First-principles data

Ag2MoI4O14 (space group C2/c) by RPBE (remark: it relaxed far from the starting structure) -> calculated electronic band gap 2.28 eV
CsErZnSe3 (space group Cmcm), on the r2SCAN+rVV10 structure by HISS (remark: 4f levels left out) -> calculated electronic band gap 3.41 eV; vs experiment: optical gap = 2.56 eV (for the face normal to the 10.9 Å axis, at an unstated temperature, by optical absorption, on a single crystal)
chalcopyrite CuGaS2 (space group I-42d) by HSE -> calculated electronic band gap 2.15 eV; vs experiment: band gap = 2.4 eV (chalcopyrite, 300 K)
TbInO3 (space group P63cm), on the r2SCAN structure by CAM-B3LYP (remark: 4f levels left out) -> calculated electronic band gap 6.55 eV